CuGa3As2Te2 (P-4m2)
functional: r2SCAN
lattice thermal conductivity in its best direction at 300 K by the Boltzmann equation in r2SCAN: 15.22 W/(m K)

triclinic Zr8GeSi7 (P-1)
functional: r²SCAN, at 300 K with vibrations
volume at 300 K with vibrations by r2SCAN: 17.96 Å³ per atom

La2NiSb (Pnma)
functional: r2SCAN
shear modulus: 30 GPa
Young's modulus: 76 GPa

orthorhombic ZrSnSe4 (Imm2)
functional: r2SCAN
formation energy: -0.94 eV per atom

orthorhombic VOCl (vanadium(III) oxide chloride) (Pmmn)
functional: r²SCAN+U+rVV10
share of the heat-carrying phonons' scattering that is by four-phonon collisions at 300 K by the Boltzmann equation in r2SCAN+U: 19.1 %
free path beyond which half of the heat is carried at 300 K by the Boltzmann equation in r2SCAN+U: 48.9 nm

orthorhombic Sr7HfN6 (Pbcn), start: r²SCAN
functional: GW (G0W0 from r²SCAN)
computed band gap: 2.14 eV

PrIr3B2 (P6/mmm)
functional: the Hubbard-I limit (on PBEsol, with multiplets scaled to measurement)
f ion's valence in the Hubbard-I limit: 3
energy to bring an electron from the filled bands into the f shell, in the Hubbard-I limit: 2.7 eV

rhombohedral Sc5Sb4Se(10-17) surface (R-3m)
functional: r²SCAN+rVV10
surface energy: 0.83 J/m²